Computed values

Within DFT (PBE), Co2NiSi6 (I4/mmm, #139) (uniaxial strain ∥ [100]: +2%, transverse dimensions constant) is found to have a DOS near E_F (about ±0.2 eV) of 0.262 states/eV per atom, a strain energy per atom of 4.681 meV atom⁻¹ and a uniaxial stress (tension positive) of 5.439 GPa. TiSTe (R3m) (at 2 GPa) was studied in PBE+D3(BJ), where its average volume per atom equals 20.8 A^3/atom. aluminum arsenide (-3% (110) biaxial strain) was studied in DFT (PBEsol), where its average volume per atom equals 22.0 A^3/atom. When unstrained AlAs (F-43m) is measured, the volume is 22.67 Å³/atom (diffraction). Ba2ScNbO6 (P4/mmm, #123) was studied in PET-OMat-S (machine-learned potential), where its average volume per atom equals 14.5 A^3/atom. Within PET-OMat-S (machine-learned potential), BaPd2Bi2 (P4/mmm, #123) is found to have a VRH shear modulus G of 15.62 GPa, a VRH Young's modulus of 42.28 GPa, an elastic stiffness constant C11 of 81.61 GPa, an elastic stiffness constant C12 of 21.82 GPa, an elastic stiffness constant C13 of 43.01 GPa and an elastic stiffness constant C33 of 54.79 GPa. Within RPBE, Sr2HfSnO6 (I4/m, #87) (remark: doubtful: it includes the strain energy of another functional's geometry) is found to have an energy relative to the P4/mmm phase of -31.16 meV atom⁻¹. NbWMoSi6 (Fmm2, #42) (+1.2% (001) biaxial strain) was studied in revTPSS, where its DOS near E_F (about ±0.2 eV) equals 0.293 states/eV per atom. Within DFT (PBEsol), zinc-blende SiGe (-1.6% (110) biaxial strain) is found to have a calculated minimum direct band gap of 1.713 eV. Within DFT (r2SCAN), Pb2TiSnO6 (Pmm2, #25) is found to have an electron band mass of 0.71 m₀. BiI (F-43m) was studied in r2SCAN+D3(BJ), where its DOS near E_F (about ±0.2 eV) equals 1.243 states/eV per atom, its average band velocity magnitude at E_F equals 3.658 10⁵ m/s and its energy relative to the C2/m phase equals 1046 meV atom⁻¹. NbMoS3Se (P3m1, #156) was studied in PBE+D3(BJ), where its average volume per atom equals 18.5 A^3/atom. WTaS2Se2 (P-6m2, #187) was studied in PBE+D3(BJ), where its density equals 8.416 g/cm^3, its average nearest-neighbor distance equals 2.502 Å, its a-axis length equals 3.283 Å, its unit-cell edge length c equals 12.41 Å and its average nearest-neighbor distance at the 6-coordinate Ta site equals 2.568 Å. Within MS2, GeSiO4 (I-4, #82) (-3% uniaxial strain parallel to [100]) is found to have a calculated electronic band gap of 5.04 eV. Within PBE+D3(BJ), aluminum chloride (C2/m, #12) (+2.4% (001) biaxial strain, out-of-plane dimension fixed) is found to have a static k value of 5.8. WMo (Cmmm, #65) (+1% (001) biaxial strain) was studied in DFT (PBE) (remark: doubtful: the k-mesh, or the interpolation on it, may be too coarse), where its DOS near E_F (about ±0.2 eV) equals 0.551 states/eV per atom. Within revPBE, TaNbCN (P3m1, #156) (-1.2% (10-10) biaxial strain) is found to have a DOS near E_F (about ±0.2 eV) of 0.650 states/eV per atom, an average band velocity magnitude at E_F of 3.659 10⁵ m/s, a strain energy per atom of 2.962 meV atom⁻¹ and a ⟨σ_∥⟩ (tension positive) of -2.542 GPa. Within PBE+D3(BJ), Sn5MgO6 (P4mm) (at 4 GPa) (remark: doubtful: so small a gap may close between the k-points) is found to have a calculated electronic band gap of 0.02 eV. WMoSe2Te2 (P-6m2, #187) was studied in rVV10 (remark: doubtful: it includes the strain energy of another functional's geometry), where its heat of formation equals -0.25 eV per atom. Within PET-OMat-S (machine-learned potential), NiAs-type chromium monotelluride (+2% (0001) biaxial strain, out-of-plane dimension fixed) (remark: not the ground state) is found to have a strain energy per atom of 6.512 meV atom⁻¹ and a ⟨σ_∥⟩ (tension positive) of 2.112 GPa. Zr6AlSb (P-6m2, #187) (pressure: 7.5 GPa) was studied in DFT (r2SCAN), where its DOS near E_F (about ±0.2 eV) equals 0.749 states/eV per atom. Within DFT (PBEsol), YCu2Ge2 (I4/mmm, #139) is found to have a density of 7.341 g/cm^3, an average nearest-neighbor distance of 2.539 Å, an a-axis length of 4.004 Å, a unit-cell edge length c of 10.19 Å and an average nearest-neighbor distance at the 16-coordinate Y site of 3.162 Å. When it is measured, a = 4.035, c = 10.303 Å (CeAl2Ga2 type). Cd6SeTe5 (Cmmm, #65) was studied in DFT (r2SCAN), where its a-axis length equals 6.018 Å, its lattice constant b equals 18.16 Å, its unit-cell edge length c equals 6.017 Å, its density equals 7.029 g/cm^3 and its average nearest-neighbor distance equals 2.954 Å. Within GFN1-xTB (tight binding), Ga2PAs (P3m1, #156) (P3m1 chemical order, 33% hetero-pairs) is found to have an energy measured from that of the P3m1 ordering with an unlike-pair fraction of 17% of -2.346 meV atom⁻¹. Ag2Sc2TeSe3 (Fmm2, #42) was studied in DFT (PBE), where its average volume per atom equals 29.6 A^3/atom.